DFT results

GeSi7 (Cmm2) by mBJ -> calculated band gap 0.9 eV
LiCu2F5 (Cmcm), +2.4% [001] uniaxial strain by vdW-DF2 -> calculated band gap 0.0 eV
Ga3Al3P5Sb (P3m1) by optB88-vdW -> calculated band gap 0.0 eV
cubic STO (Pm-3m), +1.5% [111] uniaxial strain by DFT (r2SCAN) -> calculated band gap 2.1 eV; vs experiment: unstrained SrTiO3 (Pm-3m): band gap 3.2 eV (powder, photoelectrochemical photocurrent spectrum)
CsGeI2Br (Pmm2) by DFT-LDA -> calculated band gap 1.4 eV
C54 RuAl2, -1% [100] uniaxial strain by MS2 (remark: doubtful: the gap is so narrow that the bands may be crossed or inverted) -> calculated band gap 0.1 eV; vs experiment: unstrained RuAl2 (Fddd): band gap 0.3 eV (polycrystal, 95% dense, Arrhenius fit of resistivity above 500 K)
Mo4Se5Te3 (Pm), ε_biax = -1% in the (001) plane by r2SCAN+D3(BJ)-ATM -> calculated band gap 1.0 eV
Sr3O2Se (P-3m1) by HSE06@PBE -> calculated band gap 2.6 eV
MgZn2O3 (P-3m1), ε_biax = +1.5% in the (0001) plane by DFT (PBE) -> calculated band gap 1.9 eV; vs experiment: MgZn2O3 (alloy, P63mc): band gap 3.99 eV (film, optical transmission)
Ba2TiZrO6 (P4/mmm) by DFT (r2SCAN) -> calculated band gap 2.3 eV; vs experiment: Ba2TiZrO6 (alloy, Pm-3m): band gap 3.3 eV (diffuse reflectance)
Al4N3P (P-6m2) by GW (G₀W₀@PBE) -> calculated band gap 2.1 eV
Cu2ZnZrS4 (I-42m), -0.75% uniaxial strain along [001] by DFT (PBEsol) -> calculated band gap 1.1 eV